Computed values

Mg3SSe2 (Immm), -2% biaxial strain in the (001) plane | DD-RSH-CAM | calculated band gap: 2.97 eV
In2Se2S (Cm) | PBEsol+D3(BJ) | calculated band gap: 0.77 eV
Sr2AlTaO6 (strontium aluminum tantalate) (I4/m), on the lattice of Sr2AlBiO6 | GGA-PBEsol | calculated band gap: 3.57 eV
cubic potassium cesium antimonide, -3% biaxial strain in the (001) plane | DD-RSH-CAM | calculated band gap: 1.72 eV; vs expt.: CsK2Sb (cubic, Fm-3m): band gap 1.0 eV (p-type photocathode)
In4GeS3 (I4/mmm), +1% uniaxial strain along [100] | HSE12 | calculated band gap: 0.00 eV
Tl2LaAcSe2S2 (P2/m), +2.25% shear strain between [010] and [100] | GGA-PBEsol | calculated band gap: 1.71 eV
MnP-type WP (Pnma), +1% uniaxial strain along [100] | GGA-PBEsol | calculated band gap: 0.00 eV; vs expt.: unstrained WP (B31, Pnma): band gap 0 eV (a metal, no gap)
MgBi2O6 (P42/mnm), -0.5% biaxial strain in the (001) plane | HSE | calculated band gap: 1.23 eV; vs expt.: unstrained MgBi2O6 (P42/mnm): optical gap 1.8 eV (diffuse reflectance)
Zr3C2 (R3m) | HISS | calculated band gap: 0.00 eV
cubic germanium monotelluride | HSE (remark: doubtful) | calculated band gap: 0.46 eV; vs expt.: GeTe (amorphous): optical gap 0.7 eV (amorphous)
SmNi2P2 (Fmmm), +2% biaxial strain in the (001) plane | GGA-PBEsol | calculated band gap: 0.00 eV
AlB3N4 (P-43m) | GFN1-xTB (tight binding) | calculated band gap: 5.23 eV
SnNa2Br4 (Cmmm) | HSE | calculated band gap: 3.42 eV
NbScCa2O6 (R-3) | TPSSh | calculated band gap: 4.39 eV
SrCaMgAsSb (Cmc21) | HSE | calculated band gap: 1.61 eV
Si2GeSn (Fmm2) | r²SCAN (remark: doubtful: the gap is so narrow that the bands may be crossed or inverted) | calculated band gap: 0.03 eV
In5P2Sb3 (I-4m2) | HISS | calculated band gap: 0.69 eV
HfMgN2 (I41/amd), +1.2% uniaxial strain along [100] | r²SCAN (remark: doubtful: two programs disagree under PBEsol) | calculated band gap: 1.21 eV
NbW2TiC2 (Pm) | r²SCAN+rVV10 | calculated band gap: 0.00 eV
Cd2K2SSe2 (C2/m) | HSE | calculated band gap: 2.31 eV
CdI2-type hafnium diselenide | r²SCANh | calculated band gap: 1.31 eV; vs expt.: band gap 1.1 eV
NbNi2Mg (P4/mmm), on the lattice of NbNi2In | LDA (VWN) | calculated band gap: 0.00 eV
Rh2BaGeAs (I4mm), +1.5% biaxial strain in the (001) plane | HISS+SOC | calculated band gap: 0.00 eV
Mg5CdIr4Ag2 (I4/mmm) | rev-vdW-DF2 | calculated band gap: 0.00 eV